1. Cu2 Na2 O6 Te1 [C2/m]: PBE0 magnetic moment 0.00 μ_B/atom
2. Mn2 Pd1 S1 Se2 [P3m1]: DFT (PBEsol) magnetic moment 1.33 μ_B/atom
3. L10 GaMn [P4/mmm]: DFT-LDA (remark: not the ground state) magnetic moment 0.00 μ_B/atom
4. Ni1 Pt1 [R-3m]: DFT (r2SCAN) magnetic moment 0.57 μ_B/atom; vs experiment: Ni0.5Pt0.5 (alloy, Fm-3m): saturation moment per atom = 0.22 μB (average moment per atom)
5. CrNbO4 [I-4m2], +3% biaxial strain in the (001) plane: DFT (r2SCAN) magnetic moment 0.50 μ_B/atom
6. As2 Fe1 Rb1 Zr1 [I-4m2], FM state: DFT (PBEsol) magnetic moment 0.60 μ_B/atom
7. cesium nickel chloride [P6_3/mmc]: rev-vdW-DF2+U magnetic moment 0.40 μ_B/atom
8. L10 FeNi [P4/mmm]: DFT (PBE) magnetic moment 1.60 μ_B/atom; vs experiment: Fe0.5Ni0.5 (alloy, Fm-3m): saturation moment per atom = 1.65 μB (magnetisation)
9. Mn5 S4 Se1 [R3m], fixed Cd5S4Se cell: DFT (PBEsol) magnetic moment 2.50 μ_B/atom
10. Co1 Fe1 O2 [P2/m], under biaxial strain of -0.75% in the (100) plane: DFT (PBEsol) magnetic moment 0.00 μ_B/atom
11. Ni2Ga2N [P4/mmm], on the lattice of Ni2Fe2N: DFT (r2SCAN) magnetic moment 0.00 μ_B/atom
12. O4 Ti1 V1 [Pmn2_1]: DFT (PBEsol) magnetic moment 0.17 μ_B/atom
13. Al1 Fe6 N2 P1 [I-42m]: DFT (PBE) magnetic moment 0.48 μ_B/atom
14. manganese ferrite [F-43m], fixed MnAl2O4 cell: DFT (PBEsol) magnetic moment 0.29 μ_B/atom; vs experiment: unstrained MnFe2O4 (spinel, Fd-3m): saturation moment per atom = 0.714 μB (0 K)
15. La3 O6 Ti1 [Pm]: hybrid DFT (HSE06) magnetic moment 0.10 μ_B/atom
16. Ca1 Co2 O4 Sr1 [I4/mmm]: RPBE magnetic moment 0.50 μ_B/atom
17. S1 Se1 V1, 2D sheet: hybrid DFT (HSE06) magnetic moment 0.33 μ_B/atom
18. FeCoNi [P3m1]: DFT (PBEsol) magnetic moment 1.55 μ_B/atom; vs experiment: Fe0.333Co0.333Ni0.333 (alloy, Fm-3m): saturation moment per atom = 1.702 μB (5 K, SQUID magnetometry)
19. Co1 Fe2 Mn1 [Cmmm], (100) in-plane biaxial strain of +4.5%, no out-of-plane cell relaxation: DFT (PBEsol) magnetic moment 1.96 μ_B/atom
20. Mn2 P1 Sb1 Se6, 2D sheet: revPBE magnetic moment 0.80 μ_B/atom
21. V4Co2B [Fd-3m]: DFT (PBE) magnetic moment 0.24 μ_B/atom
22. Ag1 Co1 F11 Zr2 [P-1]: DFT (r2SCAN) magnetic moment 0.20 μ_B/atom
23. Br1 I1 Ni1, 2D sheet, isotropic in-plane strain of +2%: DFT (PBE) magnetic moment 0.67 μ_B/atom
24. Nb1 O6 Ru1 Sr2 [P4/mmm]: DFT (PBE) magnetic moment 0.11 μ_B/atom